First-principles data

According to mBEEF, L12 Pt3Fe (Pm-3m) (uniaxially strained by +1.6% along [111], zero transverse strain) (remark: not the ground state) has a net magnetization of 1.11 μB per atom. Experimentally, unstrained Pt3Fe (disordered, Fm-3m) has a saturation moment per atom of 1 μB (disordered by plastic deformation, 24.9 at.% Fe). At the r2SCAN+rVV10 level, monoclinic Hf2VSeS5 (Cm) (at 2 gigapascals) shows a net magnetization of 0.11 μB per atom. According to r2SCAN meta-GGA, tetragonal Ni9Co2As (P4/mmm) has a net magnetization of 0.77 μB per atom. According to HSE06 hybrid DFT, cubic MnMgRb2F6 (Fm-3m) (↑↓↑↓ spin stacking of (111) planes) has a net magnetization of 0.00 μB per atom. At the r2SCAN meta-GGA level, monoclinic Ni2Pd2CoMn (P2/m) (uniaxially strained by +1.5% along [010], zero transverse strain) shows a net magnetization of 1.31 μB per atom. According to PBEsol+SOC, Ni7Pd2 (P-62m) has a net magnetization of 0.58 μB per atom. At the HSE06+D3(BJ) level, VSn3Se8 (P-3m1) shows a net magnetization of 0.15 μB per atom. According to HSE06 hybrid DFT, cubic Co3Si (Pm-3m) has a net magnetization of 1.28 μB per atom. According to OFR2, cubic AlCo2Si (Fm-3m) (↑↓↑↓ spin stacking of (001) planes) has a net magnetization of 0.00 μB per atom. At the Hartree-Fock level, rhombohedral Pb3MnS2Te2 (R-3m) shows a net magnetization of 0.62 μB per atom. According to TM, monoclinic MoScMg2O6 (C2/m) has a net magnetization of 0.10 μB per atom. According to r2SCAN meta-GGA, cubic Mn2Sc (Fd-3m) (remark: doubtful: the run may have ended in a false, metastable or unconverged electronic or spin state) has a net magnetization of 0.62 μB per atom. According to DFT (PBEsol), orthorhombic VW2HfO8 (C222) (constrained to the HfTi2VO8 lattice) has a net magnetization of 0.14 μB per atom. According to OFR2, PdF2-type NiF2 (Pa-3) (spins parallel) has a net magnetization of 0.67 μB per atom. At the r2SCAN meta-GGA level, orthorhombic CoPtFe5Mn (Amm2) shows a net magnetization of 2.41 μB per atom. According to HSE06 hybrid DFT, trigonal Fe2SrBa3Se9 (P3m1) (at 3 gigapascals) (remark: not the ground state) has a net magnetization of 0.01 μB per atom. At the DFT (PBEsol) level, monoclinic Ti2Gd2O7 (C2/m) shows a net magnetization of 1.27 μB per atom. At the HSE06 hybrid DFT level, Ba2FeF6 (I4/mmm) (spins ferromagnetic) shows a net magnetization of 0.44 μB per atom. At the r2SCAN meta-GGA level, orthorhombic Co4Fe2Si3Ge (Pmm2) (uniaxially strained by +2% along [001], zero transverse strain) shows a net magnetization of 0.63 μB per atom. At the HSE06 hybrid DFT level, L12 Fe3Ge (spin-parallel state) shows a net magnetization of 2.05 μB per atom. As measured, Fe3Ge (Pm-3m) has a net moment of 1.65 μB/atom (by magnetisation measurements). According to revTPSS, orthorhombic PtNO2F6 (Cmmm) (at 8 gigapascals) has a net magnetization of 0.10 μB per atom. At the TASK level, orthorhombic Ga2Co3Ni3 (Pmmm) (+3.6% (001) biaxial strain, out-of-plane dimension fixed) shows a net magnetization of 0.75 μB per atom. At the DFT (PBEsol) level, orthorhombic Al2FeSr (Cmcm) (remark: not the ground state) shows a net magnetization of 0.33 μB per atom. According to rVV10, monoclinic C12H20CoN2O12 (C2/m) (at 2 gigapascals) has a net magnetization of 0.06 μB per atom. At the DFT (PBEsol) level, TiFeIr6 (P-6m2) (remark: not the ground state) shows a net magnetization of 0.24 μB per atom. At the DSH level, C4H12Br4FeP (F-43m) (+2% biaxial strain in the (001) plane, other dimensions held) shows a net magnetization of 0.23 μB per atom. According to DFT (PBEsol), Ru2Ir9Co (P4/mmm) (+1.2% biaxial strain in the (001) plane) (remark: doubtful) has a net magnetization of 0.05 μB per atom. At the HSE06 hybrid DFT level, hexagonal Fe2Al2BaO7 (P63/m) (at 4.5 gigapascals) shows a net magnetization of 0.83 μB per atom. At the DFT (PBEsol) level, hexagonal Hg2U (P6/mmm) ((0001)-plane biaxial strain: +2.4%) shows a net magnetization of 1.10 μB per atom. According to DFT (PBEsol), monoclinic Cr5CsSe8 (C2/m) (at 0.5 gigapascals) has a net magnetization of 1.07 μB per atom. At the DFT (PBEsol) level, monoclinic Co3FeB4 (Pm) (uniaxially strained by -2.25% along [010], zero transverse strain) shows a net magnetization of 0.11 μB per atom. At the HSE06 hybrid DFT level, monoclinic Au4V (C2/m) (+3.6% shear deformation between [010] and [100]) shows a net magnetization of 0.00 μB per atom. When unstrained Au4V (I4/m) is measured, the saturation moment per atom is 0.2 μB (approximate, one of several experimental values).